DFT results

With r2SCAN+D4, under hydrostatic pressure, we obtain for wolframite-type MgWO4 (P2/c) a K0 of 152 GPa. Experimentally, MgWO4 (P2/c) has a bulk modulus of 160 GPa (wolframite, powder, high-pressure x-ray diffraction).